With HSE06, we obtain for NbTaIn2O8 [P2, monoclinic] an energy at which optical absorption first reaches 10 per micrometre of 5.406 eV, an optical reflectivity at a wavelength of 589 nm of 12.81 %, a refractive index at a wavelength of 589 nm of 2.115, an absorption index k at 589 nm of 0.000, a refractive index at a wavelength of 193 nm of 2.807 and an absorption index k at 193 nm of 1.038.

With LDA, we obtain for Cd4Sn3S7 [Imm2] a formation energy per atom of -0.54 eV per atom.

Calculations on CdZrN2 [I41/amd] with LDA (remark: doubtful: it includes the strain energy of another functional's geometry) yield a formation energy per atom of -0.95 eV per atom.

Calculations on Pt8Ti [I4/mmm, tetragonal] with PET-OMat-S (machine-learned potential) yield an average volume per atom of 15.4 Å^3/atom. When it is measured, the volume is 14.96 Å³/atom (diffraction).

Calculations on SrNa4Te2F2 [P4/mmm, tetragonal] (under 2 GPa) with HSE06@PBE yield a theoretical band-gap energy of 0.98 eV.

With MACE-MPA-0 (machine-learned potential), we obtain for ZrPtGe2 [P4/nmm] an average volume per atom of 17.7 Å^3/atom.

Calculations on CuNiRh4 [P3m1, trigonal] with PET-OMat-S (machine-learned potential) yield an average volume per atom of 13.4 Å^3/atom.

With PBEsol, we obtain for zinc orthovanadate [R-3m, rhombohedral] an average volume per atom of 11.0 Å^3/atom.